Computed values

Within LDA, ordered In0.875Al0.125 [Fm-3m] is found to have an atomic volume of 23.6 A^3/atom.
Within PBEsol, BN [F-43m] (-1.2% uniaxial strain along [001]) is found to have an atomic volume of 5.8 A^3/atom. When unstrained BN (F-43m) is measured, the volume is 5.91 Å³/atom (diffraction).
Within HSE06, W3RuO8 [Immm] is found to have an atomic volume of 10.9 A^3/atom.
NbRhPtPd [I-4m2] was studied in HSE06, where its atomic volume equals 15.0 A^3/atom.
Sb4AlP4As [I-4m2] was studied in PET-OMAD-S (machine-learned potential), where its atomic volume equals 26.2 A^3/atom.
Within r2SCAN, calcium nitride hydride (Ca2NH) [P-3m1] is found to have an atomic volume of 16.3 A^3/atom. As measured, Ca2NH (Fd-3m) has a volume of 16.28 Å³/atom (293 K, diffraction).
ZnBeTe2 [Pmn2_1] was studied in r2SCAN, where its atomic volume equals 25.5 A^3/atom.
Within LDA, LiTaIrIn [F-43m] is found to have an atomic volume of 15.1 A^3/atom.
ordered Cs0.5Na0.5LaO2 [P-6m2] was studied in PET-OMat-S+D3(BJ) (machine-learned potential), where its atomic volume equals 18.6 A^3/atom.
CaZnO2 [R-3m] was studied in LDA, where its atomic volume equals 15.1 A^3/atom.
TlHBr [Immm] was studied in PET-MAD-S 1.6 (machine-learned potential), where its atomic volume equals 31.0 A^3/atom.
Within r2SCAN, ordered GeAs0.25P0.75 [I4mm] (pressurized to 6 GPa) is found to have an atomic volume of 17.3 A^3/atom.
Within PBEsol, TaSi5Mo2Ru4 [I4/mmm] is found to have an atomic volume of 13.3 A^3/atom.
Within WC, ScKO2 [P6_3/mmc] is found to have an atomic volume of 13.4 A^3/atom.
Within r2SCAN, BeCdSSe [Pmn2_1] ((001) plane strained biaxially by +2.4%) is found to have an atomic volume of 21.5 A^3/atom.
Within r2SCAN+D4, AlGa3Ca [I4mm] (pressurized to 2 GPa) is found to have an atomic volume of 19.3 A^3/atom.
ordered PbMnS1.5Te0.5 [Pm] was studied in PBEsol (remark: not the ground state), where its atomic volume equals 27.3 A^3/atom.
Within r2SCAN, Ta3Ti3Si4 [Amm2] is found to have an atomic volume of 15.3 A^3/atom.
Ru3MoSi2 [P4/mmm] was studied in SG4, where its atomic volume equals 12.9 A^3/atom.
Within PET-OMAD-S (machine-learned potential), ordered Ge0.75Si0.25 [P-4m2] is found to have an atomic volume of 22.0 A^3/atom.
Within PET-OMat-S (machine-learned potential), Ca2Se3 [I4_1md] is found to have an atomic volume of 25.3 A^3/atom.
Rh2ZnIn [P4/mmm] was studied in LDA, where its atomic volume equals 14.4 A^3/atom.
Within PBEsol, Sc2Mn2Ni3Rh [Fmmm] is found to have an atomic volume of 13.7 A^3/atom.
4H-zinc(II) sulfide (uniaxial strain ∥ [0001]: +1%) was studied in r2SCAN, where its atomic volume equals 19.7 A^3/atom. In the lab, unstrained ZnS (4-layer polytype, P63mc) shows a volume of 19.81 Å³/atom (diffraction).